{"formula": "CsRa2Nb3O10", "sg": "P4/mmm, No. 123", "xc": "HSE", "calculated energy band gap [eV]": 2.87}
{"formula": "GaS", "sg": "R-3m, No. 166", "experiment": "GaS (3-layer polytype, R-3m): band gap 2.55 eV (film, room-temperature photoluminescence)", "xc": "HSE", "calculated energy band gap [eV]": 2.41}
{"formula": "LiUSiO5", "sg": "C2/c", "xc": "HSE", "calculated energy band gap [eV]": 3.99}
{"formula": "Tl2Ba2CuO6", "sg": "I4/mmm", "xc": "HSE", "calculated energy band gap [eV]": 0.77}
{"formula": "K4N2Br3", "sg": "C2/c, No. 15", "xc": "r²SCAN+rVV10", "calculated energy band gap [eV]": 0.85}
{"formula": "Li3GaP2", "sg": "Ibam, No. 72", "experiment": "Li3GaP2 (Cmce): band gap 2.18 eV (powder, UV-Vis reflectance)", "xc": "HSE", "calculated energy band gap [eV]": 1.04}
{"formula": "HoIrSi", "sg": "Pnma", "xc": "r²SCAN", "remark": "4f levels left out", "calculated energy band gap [eV]": 0.00}
{"formula": "MgPt4P6", "sg": "C2/c, No. 15", "xc": "HSE", "calculated energy band gap [eV]": 0.00}